1. Sc2InAlO6 (R3): GGA-PBEsol (remark: doubtful) hole mass (harmonic mean over directions) 1.767 m_e
2. SbS2 (C2/c): HSE calculated band gap 0.99 eV
3. InGaS2 (P63mc): PET-OMAD-S+D3(BJ) (machine-learned potential) elastic constant C44 13.63 GPa, Poisson's ratio (Hill average) 0.277
4. GeSi5 (P2/m), under an applied pressure of 1 GPa: SevenNet-0 (machine-learned potential) lowest optical phonon at the zone centre (negative if imaginary) 89.30 cm⁻¹
5. CaF2 (Pnma), -2% uniaxial strain along [010]: r²SCAN calculated band gap 8.67 eV; vs experimental value: unstrained CaF2 (Fm-3m): band gap = 12.1 eV
6. Ga-II (I-43d): DFT-LDA density of states within about 0.2 eV of the Fermi level 0.432 states/eV per atom
7. In2KCAs (P4mm): GGA-PBEsol (remark: doubtful) density of states within about 0.2 eV of the Fermi level 0.239 states/eV per atom
8. Ga5P2As2Sb (R3m): MACE-MPA-0+D3(BJ) (machine-learned potential) shear modulus (Hill average) 34.70 GPa, Young's modulus (Hill average) 89.74 GPa, elastic constant C11 120.7 GPa, elastic constant C12 46.07 GPa, elastic constant C13 44.31 GPa, elastic constant C33 140.9 GPa
9. NbLiS2 (P-6m2), -1.5% biaxial strain parallel to (0001): SevenNet-0 (machine-learned potential) volume 15.7 Å³ per atom; vs experimental value: unstrained NbLiS2 (P63/mmc): volume = 15.49 Å³/atom (diffraction)
10. In2PAs (P-4m2): HSE calculated band gap 0.43 eV
11. rock-salt ZrN (Fm-3m), +3% biaxial strain in the (110) plane: r²SCAN calculated band gap 0.00 eV; vs experimental value: unstrained ZrN (Fm-3m): band gap = 0 eV (a metal, no gap)
12. SiGe (C2/c): PET-MAD-S 1.6 (machine-learned potential) energy relative to the Pmma order -2.676 meV/atom
13. ferroelectric NaNO2, +1.6% uniaxial strain parallel to [010]: HSE06@PBE calculated smallest direct gap 4.599 eV; vs experimental value: unstrained NaNO2 (Imm2): optical gap = 3.14 eV (293 K)
14. W3NbCN3 (Cm): MS2 density of states within about 0.2 eV of the Fermi level 0.495 states/eV per atom
15. rock-salt AgCl, strained +4.5% in shear between [001] and [110]: GW (G0W0 from PBE) calculated band gap 2.18 eV; vs experimental value: unstrained AgCl (Fm-3m): band gap = 3.2 eV (298 K)
16. PbSi7C8 (P3m1), under an applied pressure of 5 GPa: GGA-PBEsol calculated band gap 0.00 eV
17. Pt5Ba (P6/mmm), -1.5% biaxial strain parallel to (0001): r²SCAN strain normal to the (0001) plane 1.239 %
18. HfSnSiO6 (P2221), P2221 chemical order, 100% hetero-pairs: revPBE (remark: doubtful) hole mass (harmonic mean over directions) 3.663 m_e
19. w-BN (P63mc), +1% biaxial strain in the (11-20) plane: GGA-PBEsol (remark: without LO-TO splitting) highest zone-center phonon 1103 cm⁻¹; vs experimental value: unstrained BN (hexagonal, AA' stacking, P63/mmc): highest zone-centre phonon = 1366 cm⁻¹ (Raman spectroscopy)
20. TaMn6Al3As3 (P-6m2): GGA-PBEsol formation energy -0.25 eV per atom
21. NbHfSi4 (Amm2): GGA-PBE density 6.752 g/cm³, mean distance to the nearest neighbour 2.550 Å, lattice constant a 3.631 Å, lattice constant b 3.624 Å, lattice constant c 14.35 Å, mean distance from the Nb site to its 10 nearest neighbours 2.729 Å
22. Zn3CdSe2Te2 (Pm), +1.2% biaxial strain parallel to (001): r²SCAN longest distance from Te to its first shell of neighbours 2.806 Å, strain normal to the (001) plane -0.840 %
23. Pt2TiSe6 (P-3m1): rev-vdW-DF2 density of states within about 0.2 eV of the Fermi level 0.266 states/eV per atom
24. BiLa2 (I4/mmm), under biaxial strain of +2.25% in the (001) plane, other dimensions fixed: DFT-LDA density of states within about 0.2 eV of the Fermi level 1.429 states/eV per atom